First-principles data

With GGA-PBEsol, we obtain for Cs<sub>4</sub>SnTe<sub>4</sub> (cesium tin telluride) (space group P-43m) an orientationally averaged effective hole mass (harmonic average) of 4.333 m_e.
With r2SCAN meta-GGA, we obtain for Ba<sub>3</sub>CaTi<sub>4</sub>O<sub>12</sub> (barium calcium titanium oxide) (space group Im-3m) a mean atomic volume of 12 Å³/atom.
Calculations on a (11-20) slab of NiAs-type manganese(II) telluride (6.3 Å film) with GGA-PBE (remark: not the ground state) yield a specific surface energy of 0.5 J m-2.
With r²SCAN+rVV10, we obtain for Sn<sub>2</sub>TaS<sub>5</sub>Se (space group Cm) a mean atomic volume of 23 Å³/atom.
With DFT-LDA, we obtain for a (110) slab of sphalerite-type cadmium(II) selenide (13.1 Å film) a conduction band minimum below the vacuum level of 4.6 eV. Experimentally, CdSe (wurtzite, P63mc) has an electron affinity of 4.95 eV (300 K).
Calculations on IrNiSi2 (space group Pmm2) with SevenNet-0 (machine-learned potential) yield a G<sub>VRH</sub> of 56.95 GPa, a Young's modulus (Voigt–Reuss–Hill average) of 157.8 GPa, a Poisson's ratio (Voigt–Reuss–Hill average) of 0.385, a longitudinal wave speed c<sub>L</sub> in a polycrystal of 5.538 km/s, a transverse wave speed c<sub>T</sub> in a polycrystalline solid of 2.391 km/s and an elastic Debye temperature θ<sub>D</sub> of 343.8 K.
Calculations on v<sub>As</sub><sup>0</sup> (next to 2 Al and 2 In) in In<sub>2</sub>AlAs<sub>3</sub> (indium aluminum arsenide) (space group I-4m2) (30-atom cell) with GGA-PBE yield a computed maximum gap around the Fermi energy of 0.599 eV and a computed energy separation between the highest filled and lowest empty states of 0.000 eV.
Calculations on B<sub>i</sub><sup>0</sup> in TaSiAs (space group P4/nmm) (under +1% of biaxial strain in the (001) plane, 24-atom cell) with GGA-PBE yield a density of electronic states g(E) within roughly 0.4 eV on either side of the Fermi level of 0.245 states/eV per atom.
Calculations on In5SiGa2Te2Se6 (space group P3m1) (close pair) with PBE+D3(BJ) yield a computed energy separation between the highest filled and lowest empty states of 0.000 eV.
Calculations on a (010) slab of intermetallic NiAgCu<sub>2</sub> (space group P2<sub>1</sub>/m) (4.0 Å film) with GGA-PBEsol yield an electron work function of 4.5 eV.
With GGA-PBEsol, we obtain for Zn<sub>2</sub>HgS<sub>2</sub>Se (space group Imm2) a formation enthalpy of -0.6 eV/atom.
With rVV10, we obtain for a sheet of BiSnSbSe<sub>4</sub> (space group R3m) (1 layer) a computed VBM–CBM gap of 0.5 eV.
With SevenNet-0 (machine-learned potential), we obtain for intermetallic NbMo<sub>2</sub> (space group P-3m1) a formation enthalpy of -0.2 eV/atom.
Calculations on a sheet of HfZr<sub>2</sub>S<sub>6</sub> (hafnium zirconium sulfide) with HSE06 hybrid DFT yield a conduction band minimum below the vacuum level of 5.0 eV.
Calculations on a sheet of boron monoarsenide (space group P-6m2) (2 layers) with rev-vdW-DF2 yield a nearest-neighbor distance averaged over all atoms of 1.946 Å, a thickness d from the bottommost to the topmost atom of 3.796 Å and an average layer spacing d<sub>avg</sub> of 3.766 Å.
With GGA-PBE, we obtain for the (110) surface of MnCo2Pd (space group P4mm) (3.9 Å film) a specific surface energy of 1.9 J m-2.
With PET-MAD-S 1.6 (machine-learned potential), we obtain for LaRu<sub>2</sub>P<sub>2</sub> (lanthanum ruthenium phosphide) (space group I4/mmm) a mean atomic volume of 18 Å³/atom.
With GGA-PBE, we obtain for intermetallic PtSn<sub>4</sub> (space group Ccce) a computed VBM–CBM gap of 0.0 eV. Experiment gives it a band gap of 0 eV (orthorhombic PtSn4 type, metallic, no gap).
Calculations on a (100) slab of anatase hafnium dioxide (7.9 Å film) with GGA-PBEsol yield a nearest-neighbor distance averaged over all atoms of 1.980 Å, a slab thickness d between the centres of the outermost atoms of 6.195 Å and a minimum interatomic distance of 1.926 Å.
With PET-OMat-S (machine-learned potential), we obtain for SnCsIBr<sub>2</sub> perovskite (space group P4/mmm) (remark: doubtful: the cell and its end members may not have kept one structure) an enthalpy of mixing ΔH<sub>mix</sub> from the Pm-3m end members CsSnI<sub>3</sub> and CsSnBr<sub>3</sub> of 4.536 meV atom⁻¹.
With GGA-PBE, we obtain for v<sub>Zn</sub><sup>0</sup> (site 2 of 3) in MgZnO<sub>2</sub> (magnesium zinc oxide) (space group P3m1) (36-atom cell) an average outward breathing displacement of the defect's nearest neighbours of 0.265 Å and a largest displacement magnitude among host-lattice atoms of 0.327 Å.
Calculations on v<sub>O</sub><sup>0</sup> (4-fold site) in BaSrNb<sub>2</sub>O<sub>6</sub> (barium strontium niobium oxide) (space group P4/mmm) (30-atom cell, from the pure elements) with SevenNet-0 (machine-learned potential) yield a formation enthalpy of 6.0 eV.
With DFT-LDA, we obtain for a sheet of BiSbTe<sub>3</sub> (space group C2/m) (2 layers) a computed direct gap E<sub>g</sub>,dir of 0.453 eV.
With PBE+D3, we obtain for a (0001) slab of beta-germanium(IV) nitride (space group P6<sub>3</sub>/m) (6.2 Å film) an IP of 6.2 eV.
With GGA-PBE, we obtain for a sheet of WMoS<sub>4</sub> (tungsten molybdenum sulfide) an IP of 5.7 eV.
Calculations on a (110) slab of intermetallic Co<sub>2</sub>FeAl (space group P4/mmm) (8.1 Å film) with GGA-PBEsol (remark: doubtful: it includes the strain energy of another functional's geometry) yield a specific surface energy of 2.7 J m-2.
Calculations on Hf<sub>Zr</sub> (next to 6 C) in Zr<sub>2</sub>CN (space group P4/mmm) (16.7% Hf) with DFT-LDA yield a density of electronic states g(E) within roughly 0.4 eV on either side of the Fermi level of 0.258 states/eV per atom.
With LAK, we obtain for intermetallic Pt<sub>3</sub>Li<sub>2</sub> (space group C2/m) a computed VBM–CBM gap of 0.0 eV.
With r2SCAN meta-GGA, we obtain for v<sub>H</sub><sup>0</sup> in Li<sub>4</sub>RhH<sub>4</sub> (lithium rhodium hydride) (space group I4/m) (36-atom cell, from the pure elements) (remark: doubtful: it includes the strain energy of another functional's geometry) a formation enthalpy of 0.9 eV.
With SCAN, we obtain for Bi substituting for Zr (site 1 of 2) in HfZr3O8 (space group I-42m) (16.7% Bi) a total magnetic moment per cell of 1 μ_B and a highest spin magnetic moment among all atomic sites of 0.193 μ_B.
With GGA-PBEsol, we obtain for Ga<sub>Si</sub> (site 3 of 5) in W<sub>4</sub>GeSi<sub>7</sub> (space group Amm2) (1 in 14) (remark: doubtful: it includes the strain energy of another functional's geometry) a ΔE<sub>sub</sub> of 0.5 eV.
With r2SCAN meta-GGA, we obtain for a neutral Hf vacancy in a sheet of HfZrSe4 (24-atom cell, from the pure elements) a formation enthalpy of 7.5 eV.